At the r2SCAN+D3(BJ)-ATM level, AuK3C4N4 [R3c] shows a formation energy from the elements of -0.27 eV per atom. According to AM05, OsFeMn2Si8 [I4/mmm] (remark: doubtful: it includes the strain energy of another functional's geometry) has a formation energy from the elements of -0.42 eV per atom. At the r2SCAN+SOC level, Mg3NBi [Pm-3m] shows a formation energy from the elements of -0.61 eV per atom. According to N12, AgMgAsO4 [Cmcm] has a formation energy from the elements of -1.47 eV per atom. According to AM05, InLaNa2Te4 [P2/m] (remark: doubtful: it includes the strain energy of another functional's geometry) has a formation energy from the elements of -0.89 eV per atom. At the WC level, PtHfO4 [I41md] (remark: doubtful: it includes the strain energy of another functional's geometry) shows a formation energy from the elements of -2.01 eV per atom. At the r2SCAN meta-GGA level, Cu3K3P2 [R-3m] shows a formation energy from the elements of -0.42 eV per atom. According to r2SCAN meta-GGA, PdRb2AsP [P21/m] has a formation energy from the elements of -0.63 eV per atom. According to PET-OMat-S (machine-learned potential), Ti6MoW3Al2 [I4mm] has a formation energy from the elements of -0.16 eV per atom. According to DFT-LDA, CuBaP [P63/mmc] has a formation energy from the elements of -0.79 eV per atom. According to PET-MAD-S 1.6 (machine-learned potential), Sn4SeS3 [Cm] (remark: doubtful: it includes the strain energy of another functional's geometry) has a formation energy from the elements of -0.48 eV per atom. At the HSE06 hybrid DFT level, NiPd2Co [P4/mmm] (remark: doubtful: it relaxed to a cell whose proportions differ from the given one's by over 8%) shows a formation energy from the elements of -0.28 eV per atom. At the DFT (PBEsol) level, W2Nb2O11 [R-3m] (remark: doubtful: it includes the strain energy of another functional's geometry) shows a formation energy from the elements of -2.39 eV per atom. At the RPA@r2SCAN level, Cu3Au-type Cu3Pt shows a formation energy from the elements of -0.17 eV per atom. Experiment gives it a formation enthalpy of -43.19 kJ/mol (powder, direct synthesis calorimetry). According to r2SCAN meta-GGA, Cd3La2Ca [P4/mmm] has a formation energy from the elements of -0.38 eV per atom. According to DFT (PBEsol), MgSrBa2 [F-43m] has a formation energy from the elements of 0.03 eV per atom. At the PET-MAD-S 1.6 (machine-learned potential) level, magnesium hexafluorogermanate (MgGeF6) [Fm-3m] shows a formation energy from the elements of -3.14 eV per atom. According to MS-PBEl, Zr2PtAu [P4/mmm] (remark: doubtful: it relaxed to a cell whose proportions differ from the given one's by over 8%) has a formation energy from the elements of -0.78 eV per atom. According to HSE06 hybrid DFT, SnInAu2 [Pm] (remark: doubtful: it includes the strain energy of another functional's geometry) has a formation energy from the elements of -0.16 eV per atom. At the HSE06 hybrid DFT level, TlRb2CsCl4 [P2/m] shows a formation energy from the elements of -1.80 eV per atom. At the AM05 level, Fe2Pt3 [I4/mmm] (remark: doubtful: it includes the strain energy of another functional's geometry) shows a formation energy from the elements of -0.19 eV per atom. At the DFT-LDA level, Pd2InAu [P4/mmm] (remark: doubtful: it includes the strain energy of another functional's geometry) shows a formation energy from the elements of -0.37 eV per atom. According to DFT-LDA, In8P5Sb3 [Pm] (remark: doubtful: it includes the strain energy of another functional's geometry) has a formation energy from the elements of -0.13 eV per atom. According to HSE06 hybrid DFT, ZnGa3Ca2 [Cm] has a formation energy from the elements of -0.49 eV per atom.